DFT results

When Ga3NAs2 in I-4m2, No. 119 is calculated with r2SCAN, the lowest q = 0 optical phonon frequency ν_opt (minus sign if imaginary) is 73.65 cm^-1.

When indium(III) nitride in F-43m, No. 216 (-2.4% biaxial strain in the (001) plane) is calculated with r2SCAN, the lowest q = 0 optical phonon frequency ν_opt (minus sign if imaginary) is 459.9 cm^-1, the Tr(κL)/3 at 300 K is 118.7 W/m-K, the in-plane (⊥ c) lattice thermal conductivity at 300 K is 114.0 W/m-K, the phonon thermal conductivity along the c-axis at 300 K is 128.1 W/m-K and the average κL at 300 K (isotopically pure) is 120.0 W/m-K. In experiments on unstrained InN (P63mc), the thermal conductivity is 1.2 W/(cm K) and the thermal conductivity is 120 W/(m K) (295 K). In experiments on unstrained InN (wurtzite, P63mc), the thermal conductivity is 1 W/(cm K), or 100 W/(m K) (300 K).

We ran LDA on SnHgS2 in P3m1, No. 156 (remark: doubtful: it relaxed to a cell whose proportions differ from the given one's by over 8%) and found that its lowest q = 0 optical phonon frequency ν_opt (minus sign if imaginary) is 22.27 cm^-1.

When ZrNbAl4 in F-43m, No. 216 (+1% biaxial strain in the (001) plane, other dimensions held) is calculated with HSE06, the lowest q = 0 optical phonon frequency ν_opt (minus sign if imaginary) is 131.2 cm^-1.

When K2Ca2SbBi in P4mm, No. 99 is calculated with PBEsol, the lowest q = 0 optical phonon frequency ν_opt (minus sign if imaginary) is 51.69 cm^-1, the relative permittivity εr (electronic contribution, averaged over directions) is 6.663 and the static refractive index n(0) averaged over directions is 2.581.

We ran optB88-vdW on tin monotelluride in R-3m, No. 166 (-0.75% biaxial strain in the (0001) plane) and found that its lowest q = 0 optical phonon frequency ν_opt (minus sign if imaginary) is 39.59 cm^-1.

We ran r2SCAN on Ca2HgF6 in Immm, No. 71 (+2.4% biaxial strain in the (001) plane, other dimensions held) and found that its lowest q = 0 optical phonon frequency ν_opt (minus sign if imaginary) is 86.70 cm^-1, its relative permittivity εr (electronic contribution, averaged over directions) is 2.508 and its static refractive index n(0) averaged over directions is 1.584.

When Ca2CdNi2 in Immm is calculated with LDA, the lowest q = 0 optical phonon frequency ν_opt (minus sign if imaginary) is 104.0 cm^-1.

When Ta6GeSi2 in P-62m, No. 189 is calculated with PET-OMat-S (machine-learned potential), the lowest q = 0 optical phonon frequency ν_opt (minus sign if imaginary) is -44.25 cm^-1.

We ran PBEsol on Co2Al2Ge in P-3m1, No. 164 and found that its lowest q = 0 optical phonon frequency ν_opt (minus sign if imaginary) is 156.0 cm^-1, its e-ph resistivity at 300 K (I ∥ ab) is 9.275 micro-ohm cm, its phonon contribution to the c-axis resistivity at 300 K is 15.52 micro-ohm cm, its electron-phonon coupling strength λ is 0.204 and its mean free path of electrons at 300 K is 10.54 nm.

When LuMn2O6 in P-31m is calculated with r2SCAN, the lowest q = 0 optical phonon frequency ν_opt (minus sign if imaginary) is 144.6 cm^-1.

We ran r2SCAN on PdSnBi2 in Cmmm, No. 65 (on the lattice of PdSnSb2) and found that its lowest q = 0 optical phonon frequency ν_opt (minus sign if imaginary) is 43.23 cm^-1.